{"compound": "NaGaO2", "space_group": "R-3m", "method": "RPBE", "computed band gap [eV]": 3.46}
{"compound": "BaSnO₂Se", "space_group": "P4/mmm", "method": "r2SCAN+D3(BJ)", "computed band gap [eV]": 0.00}
{"compound": "MgCd4Se2Te3", "space_group": "I-4m2", "system": "+1.5% uniaxial strain along [110]", "method": "revPBE", "computed band gap [eV]": 0.90}
{"compound": "MgZnO2", "space_group": "R-3m", "system": "-3% uniaxial strain along [0001]", "method": "GW (G0W0@PBEsol)", "computed band gap [eV]": 4.74, "experimental value": "Mg0.5Zn0.5O (alloy): band gap = 4.5 eV (film)"}
{"compound": "CsBrF", "space_group": "I4/mmm", "system": "+1.5% biaxial strain in the (001) plane, other dimensions held", "method": "HSE06@PBE", "computed band gap [eV]": 3.86}
{"compound": "Al3GaO6", "space_group": "R3", "method": "PBE0@PBE", "computed band gap [eV]": 7.39, "experimental value": "Al3GaO6 (alloy, R-3c): band gap = 7.88 eV (film, XPS energy-loss onset)"}
{"compound": "Ba₂CaWO₆", "space_group": "Fm-3m", "system": "+0.8% biaxial strain in the (001) plane", "method": "PBEsol", "computed band gap [eV]": 2.72, "experimental value": "unstrained Ba2CaWO6 (I4/m): band gap = 3.6 eV (powder, diffuse reflectance)"}
{"compound": "tetragonal PbTiO₃", "system": "-3.6% biaxial strain in the (001) plane", "method": "LDA (VWN)", "computed band gap [eV]": 1.71}
{"compound": "rock-salt PbTe", "space_group": "Fm-3m", "method": "r2SCAN+rVV10", "computed band gap [eV]": 1.03, "experimental value": "band gap = 0.29 eV (bulk)"}
{"compound": "NbW", "space_group": "P21/m", "method": "PBEsol", "computed band gap [eV]": 0.00}
{"compound": "InGaAl4As6", "space_group": "C222", "system": "+1.2% biaxial strain in the (001) plane", "method": "HSE06@PBE", "computed band gap [eV]": 1.78}
{"compound": "HfTiO4", "space_group": "P-421m", "method": "HSE06+D3(BJ)", "computed band gap [eV]": 3.97, "experimental value": "HfTiO4 (orthorhombic, Pbcn): optical gap = 3.42 eV (film, annealed, indirect allowed transition, XPS Hf:Ti 0.38:0.62, optical absorption)"}
{"compound": "trigonal Te", "system": "-3% uniaxial strain along [1-100]", "method": "PBE+D3(BJ)", "remark": "doubtful: the gap is so narrow that the bands may be crossed or inverted", "computed band gap [eV]": 0.02, "experimental value": "unstrained Te (P3121): band gap = 0.33 eV (298 K)"}
{"compound": "SnSiGe", "space_group": "Cm", "system": "-0.8% biaxial strain in the (100) plane", "method": "r²SCAN", "computed band gap [eV]": 0.39}
{"compound": "zinc-blende AlSb", "system": "+0.5% uniaxial strain along [111]", "method": "PBEsol", "remark": "doubtful: the k-points may have missed a band edge, or a crossing of bands", "computed band gap [eV]": 1.12, "experimental value": "unstrained AlSb (F-43m): band gap = 1.6 eV"}
{"compound": "PdPt₃Ge₂Si₂", "space_group": "Pm", "system": "on the lattice of PdNi3Ge2Si2", "method": "rev-vdW-DF2", "computed band gap [eV]": 0.00}
{"compound": "C15 ScAl2", "space_group": "Fd-3m", "system": "-0.75% uniaxial strain along [111]", "method": "PBEsol", "computed band gap [eV]": 0.00, "experimental value": "unstrained ScAl2 (C15 (Cu2Mg type), Fd-3m): band gap = 0 eV (a metal, no gap)"}
{"compound": "TlGaSeTe", "space_group": "C2", "method": "PBE0@PBE", "remark": "doubtful: the k-points may have missed a band edge, or a crossing of bands", "computed band gap [eV]": 1.23}
{"compound": "RuCoPtSi₆", "space_group": "P3m1", "method": "PW91", "computed band gap [eV]": 0.00}
{"compound": "zincite (ZnO)", "method": "GW (G0W0@PBE)", "computed band gap [eV]": 1.92, "experimental value": "band gap = 3.4 eV"}
{"compound": "NbW₃SSe₇", "space_group": "P3m1", "method": "PBE+D3(BJ)", "computed band gap [eV]": 0.00}
{"compound": "Ga₂Al₅As₇", "space_group": "C2", "system": "C2 order with 48% unlike pairs", "method": "HSE06@PBE", "computed band gap [eV]": 2.09}
{"compound": "InAlN2", "space_group": "P3m1", "system": "on the lattice of InGaN2", "method": "GW (G0W0@PBE)", "computed band gap [eV]": 1.74, "experimental value": "Al0.5In0.5N (alloy, wurtzite, P63mc): optical gap = 2.56 eV (film, sputtered on sapphire, degenerate n-type 10^20-10^21 cm-3, Burstein-Moss shifted)"}
{"compound": "Ni₄AuAgSn₄", "space_group": "Pm", "method": "LDA", "computed band gap [eV]": 0.00}
{"compound": "YInGa2O6", "space_group": "P-3m1", "method": "GW (G0W0@PBE)", "computed band gap [eV]": 3.45}
{"compound": "Ba3Ti2SnO9", "space_group": "Pmm2", "system": "+3% uniaxial strain along [010]", "method": "PBEsol", "computed band gap [eV]": 2.23}
{"compound": "Nb₃Co₃GeSi₂", "space_group": "P-6", "method": "r²SCAN", "computed band gap [eV]": 0.00}
{"compound": "Ni₄GeSi₃", "space_group": "P2₁", "system": "at 2 GPa", "method": "PBE", "computed band gap [eV]": 0.00}
{"compound": "AsF₅", "space_group": "I4/m", "method": "HSE06@PBE", "computed band gap [eV]": 6.24}
{"compound": "GaAlN₂", "space_group": "Pmn2₁", "method": "GW (G0W0@PBE)", "computed band gap [eV]": 4.36}
{"compound": "Y3Sc4N7", "space_group": "Cm", "method": "r²SCAN", "computed band gap [eV]": 0.47}
{"compound": "Zn₂InGaO₅", "space_group": "P6₃/mmc", "method": "HSE06@PBE", "computed band gap [eV]": 2.87, "experimental value": "band gap = 3.23 eV (powder, optical gap)"}